r2SCAN+rVV10 predicts that trigonal MnSe (P-3m1) ((0001) plane strained biaxially by +2%) has an onset energy of strong light absorption (abs. coeff. 10/μm) of 2.496 eV, a reflectivity at 589 nm of 25.60 %, a RI at 589 nm of 3.043, an imaginary part of the refractive index at 589 nm of 0.122, a RI at 193 nm of 2.301 and an imaginary part of the refractive index at 193 nm of 1.669. In experiments on unstrained MnSe (Fm-3m), the refractive index is 2.83 (long-wavelength limit, n infinity).
hybrid DFT (HSE06) gives AuVF6 (R-3) (+3% uniaxial strain along [0001]) a calculated band-gap energy of 1.94 eV.
Stillinger-Weber (force field) predicts that CdZn3S2Te2 (R3m) has an incompressibility of 86 GPa.
EAM (force field) gives tetragonal CuPd2Ta (I4/mmm) (remark: doubtful: it relaxed to a cell whose proportions differ from the given one's by over 8%) a lowest optical phonon frequency at Γ (imaginary shown as negative) of 110.0 cm^-1.
r2SCAN+D3(BJ) predicts that triclinic CH3N3O2S (P-1) has an a-axis length of 5.597 Å, a b of 5.938 Å, a cell length c of 7.407 Å, a ρ of 1.811 g cm⁻³, an average nearest-neighbor distance ⟨dNN⟩ of 1.214 Å and a shortest O–neighbor distance in the first coordination shell of 1.434 Å. Experimentally, it has a = 5.624, b = 5.95, c = 7.633 Å (single crystal, 120 K, single-crystal X-ray diffraction, on the paper's own axes).
DFT (r2SCAN) gives Li2O (Fm-3m) a V/N of 8.2 Å³ per atom. In the lab, it shows a volume of 8.18 Å³/atom (diffraction).
PET-OMat-S (machine-learned potential) gives orthorhombic Co5FeCr6 (Immm) a V/N of 11.5 Å³ per atom.
DFT-LDA gives tetragonal In2Pt (I4/mcm) (same cell size and shape as RhIn2) a density of states within about 0.4 eV of the Fermi energy of 0.447 states/eV per atom.
OFR2 predicts that Cr3PtN (P-4m2) has a density of states within about 0.4 eV of the Fermi energy of 0.861 states/eV per atom and a largest local spin magnetic moment μ_spin of 2.421 μ_B.
r2SCAN-L predicts that orthorhombic AuPt3 (Cmmm) has a calculated band-gap energy of 0.00 eV.
PET-MAD-S 1.6 (machine-learned potential) gives orthorhombic Bi2Tl2Ca (Cmcm) (remark: doubtful: it relaxed to a cell whose proportions differ from the given one's by over 8%) an incompressibility of 29 GPa.
r2SCAN+D3(BJ) predicts that orthorhombic BiLi2SbS2Cl4 (Amm2) has a calculated lowest direct band-gap energy E_dir of 2.442 eV.